We ran r2SCAN on tetragonal PtIn$_2$ (I4/mcm, #140) and found that its enthalpy of formation is -0.47 eV per atom.
When hexagonal CdTa$_4$C$_2$As (P$\bar{6}$m2, #187) is calculated with r2SCAN+rVV10, the N(E) within ~0.2 eV of E$_F$ is 0.316 states/eV per atom.
We ran PBEsol on monoclinic InAlMgS$_2$Te$_2$ (C2, #5) and found that its minimum optical phonon frequency ω$_{min}$ at the Γ point (imaginary modes negative) is 51.81 1/cm.
We ran r2SCAN on orthorhombic CuSbTe$_2$ (Cmmm, #65) and found that its volume is 25.5 Å³ per atom.
When NaGaCl3Br (Cm) (-1.2% uniaxial strain along [010]) is calculated with GLLB-SC, the calculated E$_g$ (direct) is 6.666 eV.
We ran MACE-MPA-0 (machine-learned potential) on tetragonal Cd$_2$RhV$_5$ (P$\bar{4}$m2, #115) and found that its volume is 15.2 Å³ per atom.
When B2 FeRh is calculated with PBEsol, the N(E) within ~0.2 eV of E$_F$ is 1.064 states/eV per atom, the average Fermi velocity is 3.007 10⁵ m/s, the electron spin polarization in an energy window around E$_F$ is -77.50 %, the Voigt–Reuss–Hill shear modulus is 85.84 GPa, the VRH-averaged elastic modulus E is 228.4 GPa and the elastic stiffness constant C$_{11}$ is 289.9 GPa. Experimentally, it has a Young's modulus of 170 GPa (measured Young's modulus).
When PtSn4-type Sn$_4$Ir (+1% strain applied along the [001] axis) is calculated with r2SCAN, the unit cell dimension a is 6.337 Å, the b-axis length is 11.58 Å, the c is 6.367 Å, the density is 9.485 g/cm³, the mean nearest-neighbour distance is 2.759 Å and the min. Ir–1NN distance is 2.759 Å.
When orthorhombic YBO$_2$Se (Cmc2$_1$, #36) (-1.2% strain applied along the [010] axis) is calculated with HSE06, the volume is 19.3 Å³ per atom.
When rhombohedral SnIn$_4$Se$_8$ (R3m, #160) (+3% strain applied along the [1$\bar{1}$00] axis) is calculated with PBEsol, the N(E) within ~0.4 eV of E$_F$ is 0.343 states/eV per atom, the total energy per atom referenced to zero strain is 2.184 meV per atom and the uniaxial stress (tension positive) is 0.880 GPa.
We ran r2SCAN+rVV10 on tetragonal InZn$_2$Y$_2$ (P4/mbm, #127) (remark: doubtful) and found that its N(E) within ~0.2 eV of E$_F$ is 0.613 states/eV per atom.
We ran PBEsol on Ga4N3P (Amm2) and found that its enthalpy of formation is -0.34 eV per atom.